{"compound": "Pd2SeTe", "space_group": "P-6m2", "system": "-2% biaxial strain in the (0001) plane", "method": "PET-MAD-S 1.6 (machine-learned potential)", "average volume per atom [A^3/atom]": 20.1}
{"compound": "trigonal titanium dioxide (TiO₂)", "space_group": "#154", "method": "PET-OMat-S+D3(BJ) (machine-learned potential)", "average volume per atom [A^3/atom]": 17.3, "lab value": "TiO2 (P42/mnm): volume 10.39 Å³/atom (300 K, diffraction)"}
{"compound": "trigonal Ga₂InNSb₂", "space_group": "#156", "method": "PBEsol", "average volume per atom [A^3/atom]": 24.2}
{"compound": "hexagonal InGaSe₂", "space_group": "#186", "method": "SevenNet-l3i5+D3(BJ) (machine-learned potential)", "average volume per atom [A^3/atom]": 27.0}
{"compound": "monoclinic In₄AlP₅", "space_group": "#8", "system": "-2.25% uniaxial deformation along [010]", "method": "PET-MAD-S 1.6 (machine-learned potential)", "average volume per atom [A^3/atom]": 24.3}
{"compound": "monoclinic Cu₄SiCO₆", "space_group": "#5", "system": "8 GPa", "method": "RPBE", "average volume per atom [A^3/atom]": 12.9}
{"compound": "cubic AgIn", "space_group": "#221", "method": "PBE+D3", "average volume per atom [A^3/atom]": 21.0}
{"compound": "rhombohedral Fe₃PtNi₃", "space_group": "#160", "system": "-1.2% biaxial strain parallel to (0001)", "method": "PBE", "average volume per atom [A^3/atom]": 12.1}
{"compound": "2H-CuAlO2", "space_group": "P63/mmc", "method": "PET-MAD-S 1.6 (machine-learned potential)", "average volume per atom [A^3/atom]": 9.9, "lab value": "volume 9.99 Å³/atom (diffraction)"}
{"compound": "normal spinel magnesium gallate", "system": "3 GPa", "method": "PBE", "average volume per atom [A^3/atom]": 10.8}
{"compound": "monoclinic bismuth indate (BiInO₃)", "space_group": "#12", "method": "vdW-DF-cx", "average volume per atom [A^3/atom]": 15.1, "lab value": "BiInO3 (Pna21): volume 13.99 Å³/atom (diffraction)"}
{"compound": "chalcopyrite CuTlSe₂", "system": "-0.75% biaxial strain parallel to (001)", "method": "PBE+U", "average volume per atom [A^3/atom]": 26.5, "lab value": "unstrained CuTlSe2 (I-42d): volume 24.81 Å³/atom (diffraction)"}
{"compound": "orthorhombic SiGe", "space_group": "#51", "method": "Tersoff (force field)", "average volume per atom [A^3/atom]": 21.3}
{"compound": "LiNa2CuSe2", "space_group": "P-6m2", "system": "-1% biaxial strain in the (0001) plane", "method": "SevenNet-l3i5 (machine-learned potential)", "average volume per atom [A^3/atom]": 20.1}
{"compound": "w-boron nitride", "space_group": "#186", "system": "-1.2% biaxial strain parallel to (0001)", "method": "non-SCC DFTB (tight binding)", "average volume per atom [A^3/atom]": 6.2, "lab value": "unstrained BN (F-43m): volume 5.91 Å³/atom (diffraction)"}
{"compound": "rhombohedral RuIr₃O₈", "space_group": "#148", "system": "+3% biaxial strain parallel to (112̄0)", "method": "PBE", "average volume per atom [A^3/atom]": 10.3}
{"compound": "monoclinic HfPtS₄", "space_group": "#10", "system": "-1% uniaxial deformation along [100]", "method": "PBE+D3(BJ)", "average volume per atom [A^3/atom]": 19.6}
{"compound": "orthorhombic KNiGaF₆", "space_group": "#74", "method": "PBE+U", "average volume per atom [A^3/atom]": 15.2}
{"compound": "rock-salt strontium selenide", "space_group": "#225", "system": "2 GPa", "method": "rSCAN", "average volume per atom [A^3/atom]": 29.6, "lab value": "SrSe (Fm-3m) at ambient pressure: volume 30.23 Å³/atom (diffraction)"}
{"compound": "monoclinic V₂TaNbO₈", "space_group": "#12", "method": "MACE-MPA-0 (machine-learned potential)", "average volume per atom [A^3/atom]": 11.6}
{"compound": "tetragonal SmPtNiSi₂", "space_group": "#107", "method": "PBEsol", "average volume per atom [A^3/atom]": 16.4}
{"compound": "orthorhombic molybdenum digermanide (MoGe₂)", "space_group": "#62", "system": "+3% uniaxial deformation along [001]", "method": "SevenNet-0 (machine-learned potential)", "average volume per atom [A^3/atom]": 16.3, "lab value": "unstrained MoGe2 (Pnma): volume 15.65 Å³/atom (diffraction)"}
{"compound": "trigonal titanium disulfide (TiS₂)", "space_group": "#164", "system": "+1.5% uniaxial deformation along [112̄0]", "method": "LDA", "average volume per atom [A^3/atom]": 17.4, "lab value": "unstrained TiS2 (P-3m1): volume 18.96 Å³/atom (diffraction)"}
{"compound": "shandite Ni₃Sn₂S₂", "method": "MACE-MPA-0 (machine-learned potential)", "average volume per atom [A^3/atom]": 16.4, "lab value": "volume 16.25 Å³/atom (diffraction)"}